- monoclinic SnLi<sub>2</sub>S<sub>3</sub> (Cc): r²SCAN+rVV10 ΔE<sub>f</sub> -1.1 eV atom⁻¹
- (1 1 0) cubic InPtGe surface (F-43m): r²SCAN+rVV10 specific surface energy 1.2 J/m^2
- cubic Lu<sub>2</sub>Ge<sub>2</sub>O<sub>7</sub>: DFT-r2SCAN compression modulus 226 GPa
- orthorhombic CaLiP (Pnma): r²SCAN+U r2SCAN+U phonon thermal conductivity in the a direction at 300 K from Boltzmann transport theory 4.83 W/mK, lattice thermal conductivity along the b axis at 300 K (BTE, r2SCAN+U) 5.76 W/mK, c-axis lattice thermal conductivity at 300 K from the Boltzmann transport equation with r2SCAN+U 3.48 W/mK, maximum directional κ<sub>L</sub> at 300 K from the r2SCAN+U phonon Boltzmann transport equation 5.76 W/mK, Λ<sub>50</sub> (r2SCAN+U phonon BTE, 300 K) 21.6 nm, directionally averaged isotopically pure lattice thermal conductivity κ<sub>lat</sub> at 300 K from the Boltzmann transport equation with r²SCAN+U 4.77 W/mK
- orthorhombic AlGa<sub>3</sub>N<sub>4</sub> (Pmn2<sub>1</sub>): G0W0 with spin-orbit coupling calculated electronic band gap 4.2 eV [measured: AlGa3N4 (alloy, P63mc): band gap = 3.95 eV (film, 106 nm, 300 K, spectroscopic ellipsometry)]
- (1 1 0) orthorhombic Nb<sub>2</sub>Sb<sub>24</sub>O<sub>41</sub> surface (P222): DFT-r2SCAN (remark: perhaps lowered by a distortion) specific surface energy 0.3 J/m^2
- (3 1 2) tetragonal AlHf<sub>4</sub>P surface (I422): DFT-r2SCAN specific surface energy 2.2 J/m^2
- orthorhombic FeMg<sub>3</sub>Si<sub>2</sub>O<sub>8</sub> (Pmc2<sub>1</sub>): r²SCAN+U net spin moment 0.0 μB/atom
- rhombohedral Ga<sub>4</sub>HgSb<sub>4</sub>Te (R3m): a fit to the RPA's screening (on r²SCAN's bands) screening parameter μ 1.13 Å⁻¹
- tetragonal Sc<sub>5</sub>GeTe<sub>4</sub> (I4/m): the Boltzmann equation for a metal (r²SCAN, scaled by Ziman's formula, with PBEsol's spin-orbit correction) electrical resistivity due to phonon scattering at 77 K in the Ziman approximation, using r2SCAN with any correction for spin-orbit interaction 7.06 μΩ·cm
- Sr2CuO3 (Immm): r²SCAN+U calculated electronic band gap 1.7 eV [measured: band gap = 1.5 eV (single-chain cuprate)]
- SnNb<sub>2</sub>C MAX phase: r²SCAN, Reuss's bound at 300 K Reuss bulk modulus K<sub>R</sub> at 300 K (r2SCAN) 162.9 GPa [measured: bulk modulus = 180 GPa (MAX phase)]